We ran HSE06 + spin-orbit coupling on the junction between InAs and In0.25Al0.75As0.1875Sb0.8125, pseudomorphic on In0.875Al0.125As(001) and found that its conduction band lineup (In0.25Al0.75As0.1875Sb0.8125 measured from InAs) is 1.29 eV, its valence band lineup (InAs measured from In0.25Al0.75As0.1875Sb0.8125) is -0.302 eV, its computed energy gap of InAs is 0.308 eV and its computed energy gap of In0.25Al0.75As0.1875Sb0.8125 is 1.30 eV.
When MoC (10-10) [P-6m2]/MgO (100) [Fm-3m] is calculated with r2SCAN+rVV10, the shortest nearest-neighbor distance across the interface is 2.31 angstrom and the interface dipole is 1.33 eV.
We ran r2SCAN+rVV10 on the Ta-terminated TaN (0001) (tungsten carbide type)/Os (0001) interface and found that its ideal work of separation is 6.60 J/m², its work of adhesion (capped at twice the metal surface energy) is 6.60 J/m², its θc is 35.8 ° and its equilibrium interface separation deq is 2.30 angstrom.
When BaCd2P2 (#164) is calculated with HSE06 hybrid DFT, the computed smallest valence-to-conduction band separation at the same k-point is 1.54 eV and the computed energy gap including spin-orbit interaction is 1.51 eV. Experiment gives it a band gap of 1.46 eV (powder, photoluminescence).
When NaMgF3 (010) [Pnma]/MoO3 (100) [Pnma] is calculated with r2SCAN+rVV10, the ideal work of separation is 0.393 J/m², the shortest nearest-neighbor distance across the interface is 2.27 angstrom and the interface dipole is 0.949 eV.
We ran r2SCAN+rVV10 on Fd-3m LaPt2(111) on Fm-3m KBr(100) and found that its shortest nearest-neighbor distance across the interface is 2.70 angstrom and its interface dipole is 1.99 eV.
We ran r2SCAN+rVV10 with HSE06 band edges on Fm-3m Rb2Se(110) on P-43m Cu3NbSe4(110), fit 2 and found that its valence band lineup (Rb2Se measured from Cu3NbSe4) is 0.513 eV and its conduction band lineup (Rb2Se measured from Cu3NbSe4) is 0.995 eV.
When TaN (100) [Fm-3m]/YF3 (010) [Pnma], lattice match 2 is calculated with r2SCAN+rVV10 (remark: this method failed a lab check: work of separation), the ideal work of separation is 1.01 J/m².
When Ti2NbC3 (#62) is calculated with r2SCAN meta-GGA, the net magnetization is 0.00 Bohr magnetons per atom.
We ran r2SCAN meta-GGA on NH4NaLi2Lu3Be2F17 (#146) and found that its ΔHf is -3.22 eV per atom.
When P63/mmc Os(0001) on Pnma Ni2Si(001) is calculated with r2SCAN+rVV10, the ideal work of separation is 4.79 J/m², the shortest nearest-neighbor distance across the interface is 2.37 angstrom and the contact potential difference Φ(Os) − Φ(Ni2Si) is 0.380 eV.
We ran r2SCAN meta-GGA on Sc2NbWC3H (#160) and found that its r2SCAN work of adhesion to Mg(0001) is 3.32 J/m² and its wetting ratio with the magnesium (0001) surface calculated using the r²SCAN meta-GGA is 2.72.
We ran r2SCAN+rVV10 with HSE06 band edges on Ag2GeS3 (110) [Cmc21] covered by RuAl (100) [Pm-3m] (remark: this method failed a lab check: a barrier's change between two metals on one substrate) and found that its φBn is 0.675 eV and its φBp is 0.945 eV.
We ran r2SCAN+rVV10 on In2Se3-oct on SnS2 and found that its adhesion energy is 12.2 meV/Å^2, its interface spacing is 3.46 angstrom and its interface dipole is 0.0341 eV.
We ran r2SCAN+rVV10 on InGaP2 (100) [P-4m2] [zincblende (110)]/ZnIn2Se4 (100) [I-4] and found that its ideal work of separation is 0.558 J/m², its shortest nearest-neighbor distance across the interface is 2.44 angstrom and its interface dipole is 0.00747 eV.
When the junction between GaAs0.125Sb0.875 and AlAs, pseudomorphic on In0.4375Ga0.5625As(110) is calculated with HSE06 + spin-orbit coupling, the conduction band lineup (AlAs measured from GaAs0.125Sb0.875) is 0.0846 eV, the valence band lineup (GaAs0.125Sb0.875 measured from AlAs) is 1.38 eV, the computed energy gap of GaAs0.125Sb0.875 is 0.387 eV and the computed energy gap of AlAs is 1.85 eV.
When a BaF2 (111) [Fm-3m]/Fe2O3 (0001) [R-3c] stack is calculated with r2SCAN+rVV10 with HSE06 band edges, the valence band lineup (BaF2 measured from Fe2O3) is -3.37 eV and the conduction band lineup (BaF2 measured from Fe2O3) is 2.02 eV.
We ran HSE06 hybrid DFT on Ca3Hf2O7 (#36) and found that its computed smallest valence-to-conduction band separation at the same k-point is 6.26 eV and its computed energy gap including spin-orbit interaction is 6.14 eV.
When the junction between Ge and GaAs0.5Sb0.5, pseudomorphic on In0.25Ga0.75As(110) is calculated with HSE06 + spin-orbit coupling (remark: this method failed a lab check: barrier for electrons), the conduction band lineup (GaAs0.5Sb0.5 measured from Ge) is 0.385 eV.
We ran r2SCAN+rVV10 with HSE06 band edges on the Al2O3 (11−20) (corundum type)/V (110) interface and found that its φBn is 2.71 eV.
We ran HSE06 + spin-orbit coupling on the junction between In0.25Al0.1875Ga0.5625N and AlN, pseudomorphic on GaN(0001) (remark: this method failed a lab check: barrier for holes) and found that its valence band lineup (In0.25Al0.1875Ga0.5625N measured from AlN) is 0.572 eV.
We ran r2SCAN+rVV10 on Al (111) [Fm-3m]/Cs2ZrCl6 (111) [Fm-3m] and found that its shortest nearest-neighbor distance across the interface is 3.54 angstrom and its interface dipole is 0.378 eV.
We ran r2SCAN meta-GGA on RuO2 on a ZnTe (001) substrate and found that its specific interfacial energy is -0.472 J/m².
When double-layer As is calculated with r2SCAN+rVV10, the W_sep is 0.211 J/m², the shear stiffness Ks is 10.1 GPa/nm and the vdW gap between facing atomic planes is 3.37 angstrom.
We ran r2SCAN+rVV10 with HSE06 band edges on SnSe (100) [Pnma] covered by MoTe2 (001) [P21/m] (remark: this method failed a lab check: a barrier's change between two metals on one substrate) and found that its φBn is 0.890 eV and its φBp is 0.0926 eV.
When Pt3Cu on amorphous Al2O3 is calculated with r2SCAN with HSE06 band edges (remark: a learned potential made the glass; doubtful), the φBp is 3.14 eV.
We ran r2SCAN+rVV10 on Al (111) [Fm-3m]/Sm2O2S (01-11) [P-3m1] and found that its shortest nearest-neighbor distance across the interface is 1.83 angstrom and its interface dipole is 1.04 eV.
We ran HSE06 + spin-orbit coupling on In0.5Ga0.5As0.5P0.5/In0.25Al0.75As0.375P0.625 on GaAs(001) and found that its conduction band lineup (In0.25Al0.75As0.375P0.625 measured from In0.5Ga0.5As0.5P0.5) is 0.137 eV, its valence band lineup (In0.5Ga0.5As0.5P0.5 measured from In0.25Al0.75As0.375P0.625) is 0.527 eV, its computed energy gap of In0.5Ga0.5As0.5P0.5 is 1.32 eV and its computed energy gap of In0.25Al0.75As0.375P0.625 is 1.98 eV.
We ran r2SCAN meta-GGA on V on a ZnTe (001) substrate and found that its specific interfacial energy is 0.764 J/m².
We ran HSE06 + spin-orbit coupling on the junction between GaAs0.875Sb0.125 and In0.5625Ga0.4375P, pseudomorphic on GaAs(001) and found that its conduction band lineup (In0.5625Ga0.4375P measured from GaAs0.875Sb0.125) is 0.138 eV, its valence band lineup (GaAs0.875Sb0.125 measured from In0.5625Ga0.4375P) is 0.640 eV, its computed energy gap of GaAs0.875Sb0.125 is 1.06 eV and its computed energy gap of In0.5625Ga0.4375P is 1.84 eV.
When TaS2 (0001) [P63/mmc]/MnGa (001) [P4/mmm] is calculated with r2SCAN+rVV10, the ideal work of separation is 2.49 J/m² and the shortest nearest-neighbor distance across the interface is 2.34 angstrom.
When MoSe2 (0001) [P63/mmc]/ScAlN2 (100) [Pmc21] [wurtzite (11-20)] is calculated with r2SCAN+rVV10, the ideal work of separation is 0.555 J/m², the shortest nearest-neighbor distance across the interface is 2.93 angstrom and the interface dipole is 0.835 eV.